DFT results

Task: estimate the PET-OMat-S (machine-learned potential) result for MnVCS (space group P3m1, trigonal) (+2.4% equibiaxial strain in (0001)).
Answer: energy relative to the unstrained cell 12.61 meV/atom and mean in-plane stress, positive in tension 7.253 GPa

Q: What does LDA give for corundum-type In2O3 (space group R-3c)?
A: The computed smallest direct gap is 1.118 eV.
As measured, In2O3 (Ia-3) has an optical gap of 3.75 eV (direct, undoped).

Q: What does GGA-PBE give for InGa₃As₂Sb₂ (space group R3m, rhombohedral) (remark: doubtful)?
A: The density of states within about 0.2 eV of the Fermi level is 0.034 states/eV per atom.

Q: What does LDA give for Ga₄B₂N₃P₃ (space group P3m1, trigonal) (in the unit cell of Al₄B₂N₃P₃)?
A: The density of states within about 0.4 eV of the Fermi level is 0.150 states/eV per atom.

Q: What does MACE-MPA-0 (machine-learned potential) give for lautite (CuAsS) (space group Pnma, orthorhombic) (+0.75% equibiaxial strain in (001))?
A: The volume is 20.2 Å³/atom.
When unstrained CuAsS (Pnma) is measured, the volume is 19.35 Å³/atom (298 K, diffraction).

Task: estimate the HSE03 result for FeGeO3 (space group C2/c) (+1.5% biaxial strain in the (001) plane).
Answer: net moment 0.80 μB/atom

Q: What does optB86b-vdW give for Pt₂NiCu₉ (space group P4/mmm, tetragonal) (remark: doubtful: it includes the strain energy of another functional's geometry)?
A: The energy of formation is -0.08 eV/atom.

Task: estimate the rSCAN result for anti-ThCr2Si2-type Er2BiO2 (space group I4/mmm) (at 8 GPa) (remark: doubtful).
Answer: density of states within about 0.2 eV of the Fermi level 1.990 states/eV per atom

Task: estimate the GGA-PBEsol result for TaNb₂N₃ (space group P6̄m2, hexagonal) (+2.25% equibiaxial strain in (0001)).
Answer: density of states within about 0.2 eV of the Fermi level 0.109 states/eV per atom, energy relative to the unstrained cell 25.06 meV/atom and mean in-plane stress, positive in tension 16.28 GPa

Task: estimate the GGA-PBEsol result for TiSi₂O₆ (space group C2, monoclinic) (uniaxial [010] strain of +2%, laterally clamped).
Answer: hole mass (harmonic mean over directions) 2.718 m_e, energy relative to the unstrained cell 0.505 meV/atom and uniaxial stress, positive in tension 0.938 GPa

Task: estimate the GGA-PBE result for GaAlNAs (space group Pmm2, orthorhombic).
Answer: energy of formation -0.32 eV/atom

Q: What does LDA give for ZrN (space group P6₃/mmc, hexagonal) (-3% equibiaxial strain in (0001))?
A: The volume is 11.1 Å³/atom.
As measured, unstrained ZrN (Fm-3m) has a volume of 11.99 Å³/atom (diffraction).

Task: estimate the PW91 result for Mg₂Zn₂S₃Se (space group P3m1, trigonal).
Answer: volume 22.4 Å³/atom

Task: estimate the HSE06@PBE result for a freestanding sheet of WMoSe₄.
Answer: computed smallest direct gap 2.106 eV

Task: estimate the GGA-PBEsol result for Cs2HgS2 (space group Pbam) (+2.4% biaxial strain in the (010) plane, other dimensions held) (remark: doubtful).
Answer: hole mass (harmonic mean over directions) 3.208 m_e

Q: What does HSE06@PBE give for NaLiTa2O6 (space group R3)?
A: The computed smallest direct gap is 5.236 eV.